Computed values

compound	symmetry	theory	result	lab value
Mg$_{3}$Te$_{2}$Se (100) surface	Cmc2$_{1}$	r2SCAN+rVV10	specific surface energy 0.46 J m-2	-
Ga$_2$Ni$_3$Tm	P6/mmm	DFT (r2SCAN)	B$_{0}$ 144 GPa	-
hcp scandium (20$\bar{2}$3) surface	-	r2SCAN+rVV10	specific surface energy 1.44 J m-2	-
Sc3Hf4N8	C2/m	r2SCAN+rVV10	B$_{0}$ 225 GPa	-
ScAuIn	F$\bar{4}$3m	DFT (r2SCAN)	B$_{0}$ 92 GPa	-
Lu$_{4}$BiP$_{3}$	I4/mmm	r2SCAN+rVV10	G 62 GPa; Young's modulus 149 GPa	-
Li5Fe7O12	C2	hybrid DFT (HSE06)	net spin moment 0.54 Bohr magnetons per atom	-
KLi$_{2}$PSe$_{4}$	I$\bar{4}$2m	DFT (r2SCAN)	r2SCAN high-frequency relative permittivity 4.59	-
Cs$_{2}$Ba$_{2}$(CO$_{3}$)$_{3}$	I2$_{1}$3	hybrid DFT (HSE06)	calculated E$_{g}$^dir 6.42 eV; calculated SOC-corrected band gap 6.41 eV	-
AgPtO$_{2}$	P2/m	DFT (r2SCAN)	D$_{calc}$ 10.24 g/cm^3; formation energy ΔE$_{cp}$ relative to the most competing phases 23 meV/atom; cohesive energy 4.02 eV atom⁻¹	-
LiSr$_{2}$O$_{2}$Cl	R$\bar{3}$m	hybrid DFT (HSE06)	calculated band gap E$_{g}$ 4.47 eV	-
orthorhombic MnAl$_{6}$	-	DFT (r2SCAN)	ΔH$_{f}$ -0.12 eV atom⁻¹	formation enthalpy = -0.1283 eV/atom